{"formula": "Sn₂NiLa₃", "sg": "Pnma", "case": "Mössbauer hyperfine parameters of 119Sn", "xc": "r²SCAN", "mean isomer shift δ with respect to CaSnO₃ or SnO₂ [mm/s]": 1.84}
{"formula": "SnCaK₂Se₄", "sg": "I-42m", "xc": "r2SCAN+rVV10", "calculated band-gap energy [eV]": 2.35}
{"formula": "Al₆Sr₂Ba", "sg": "P6/mmm", "xc": "r²SCAN", "absorptive part of the interband relative permittivity at 0.5 eV": 32, "absorptive part of the interband relative permittivity at 0.75 eV": 19, "absorptive part of the interband relative permittivity at 1 eV": 18, "absorptive part of the interband relative permittivity at 1.25 eV": 25, "absorptive part of the interband relative permittivity at 1.5 eV": 16, "absorptive part of the interband relative permittivity at 2 eV": 6.3}
{"formula": "Mo₂AsS₂", "sg": "P2₁/m", "xc": "r²SCAN", "plasma frequency [eV]": 2.64, "root mean square (RMS) electron velocity on the Fermi surface [×10⁵ m/s]": 3.77, "ρ_0 × λ [×10⁻¹⁶ Ω m²]": 29.1, "ω_p,min [eV]": 1.22, "max. plasma freq. [eV]": 3.44, "ρλ product along the best axis [×10⁻¹⁶ Ω m²]": 18.3}
{"formula": "PtLaBN", "sg": "P4/nmm", "xc": "r²SCAN", "Bader partial charge averaged over La sites [e]": 1.76, "Bader partial charge averaged over Pt sites [e]": -0.66, "Bader partial charge averaged over B sites [e]": 0.96, "Bader partial charge averaged over N sites [e]": -2.07}
{"formula": "Ba2CaPt4Ga3", "sg": "P-4m2", "xc": "r²SCAN", "Ga 4p orbital occupancy per atom": 2.4, "Ga 4p-band center vs. E_F (occupied states) [eV]": -3.03}
{"formula": "CdCa₅O₆", "sg": "C2/m", "xc": "r²SCAN", "convex hull distance ΔE_hull [meV per atom]": 0.0, "cohesive energy [eV atom⁻¹]": 5.28, "density ρ [g cm⁻³]": 4.16}
{"formula": "RuScY", "sg": "P-62m", "xc": "r²SCAN", "zz component of the Y electric-field-gradient tensor in its principal axis system [×10²¹ V/m²]": -3.00, "η_Q(Y)": 0.61, "zz component of the Sc electric-field-gradient tensor in its principal axis system [×10²¹ V/m²]": -1.18, "η_Q(Sc)": 0.15, "Sc NQCC (absolute value) [MHz]": 6.29, "maximum scandium nuclear quadrupole resonance (NQR) frequency [MHz]": 1.34}
{"formula": "silver aluminium selenide", "sg": "P4₂/m", "xc": "r2SCAN+rVV10 shifted to the HSE06 gap", "refractive index n (λ → ∞)": 2.23, "high-frequency dielectric constant": 4.95, "n(589 nm)": 2.33, "static electronic birefringence": 0.051, "Δn at 589 nm": 0.065, "V_d": 17, "measured": "AgAlSe2 (chalcopyrite, I-42d): refractive index 2.47"}
{"formula": "U₂PdS₄", "sg": "Fdd2", "xc": "r²SCAN", "centroid of the occupied S 3p PDOS (E_VBM = 0) [eV]": -3.67}
{"formula": "Co₅VTi₄", "sg": "P4/mmm", "xc": "r²SCAN", "magnetic moment per atom [Bohr magnetons per atom]": 0.57}
{"formula": "ordered In₀.₅Al₀.₅P", "sg": "I-42d", "xc": "HSE06", "calculated band-gap energy [eV]": 2.35, "measured": "In0.5Al0.5P (alloy, F-43m): smallest direct gap 2.69 eV (film, 5 K)"}